Formula, Symmetry, System, Theory, Remark, WF [eV], measured
(10-10) h-RuZrP surface, -, thickness t = 16.7 Å, DFT (r2SCAN), -, 3.50, -
CdZn3S4, Amm2, "(010) surface, 14.0 Å film", DFT-LDA, -, 4.82, -
CuAu3, Pm-3m, "(111) surface, 9.2 Å film", DFT (PBE), -, 5.06, -
(1 1 0) pyrite-type CoTe2 surface, -, thickness t = 4.4 Å, DFT-LDA, -, 4.86, -
NiAl3, P21/m, "(010) surface, 8.6 Å film", WC, -, 4.27, -
PtNiSi2, Pmn21, "(100) surface, 7.0 Å film", DFT-LDA, -, 5.09, -
TaWSe4, -, sheet, r2SCAN+rVV10, -, 5.50, -
NbBiSe4, -, 2D form, hybrid DFT (HSE06), -, 5.68, -
NbSSe, P63mc, "2D form, 1 ML", PBE+D3(BJ), doubtful, 5.82, -
D023-ZrGa3, I4/mmm, "(100) surface, 8.0 Å film", DFT (PBE), -, 4.08, -
(1 1 1) L12 Pt3Mn surface, -, thickness t = 15.6 Å, DFT (r2SCAN), -, 5.18, -
BiSrS2F, -, "neutral v_S (5-fold site) in a sheet, 20 atoms/cell", DFT (r2SCAN), doubtful, 4.20, -
hcp Co, P63/mmc, "(10-10) surface, 10.8 Å film", DFT (PBE), -, 4.71, "Co (hcp, P63/mmc): work function 5 eV"
(10-10) ZrN surface, P63/mmc, thickness t = 5.5 Å, DFT (PBE), -, 3.46, ZrN (Fm-3m): work function 3.9 eV
ordered FeS0.5Se0.5, P4mm, "2D form, 2-layer", rev-vdW-DF2, doubtful, 4.57, -
(0 0 1) ordered Zr0.2Ti0.8N surface, Immm, thickness t = 7.6 Å, optB88-vdW, -, 3.38, -
(1 0 0) ordered Hf0.5Zr0.5O2 surface, Cmmm, thickness t = 3.5 Å, DFT (PBE), -, 5.84, -
(10-11) Ca2N surface, R-3m, thickness t = 9.1 Å, DFT (r2SCAN), -, 2.39, Ca2N (R-3m): work function 3.5 eV (photoemission)
SnSiTe, -, "Ge_Si in a sheet, with 5.56% germanium", DFT (PBEsol), -, 4.87, -
(1 0 0) CoMnGe2 surface, C2/m, thickness t = 5.5 Å, DFT-LDA, -, 4.18, -
(11-20) PbSiGe2 surface, R3m, thickness t = 8.3 Å, PBE+rVV10L, -, 4.58, -
HfZrTaSe6, Cm, "sheet, 1 layer", DFT-LDA, -, 5.28, -
IrGe, Pnma, "(001) surface, 9.4 Å film", DFT (r2SCAN), -, 4.65, -
Sc3CoC4, Immm, "(100) surface, 8.5 Å film", DFT (r2SCAN), -, 3.98, -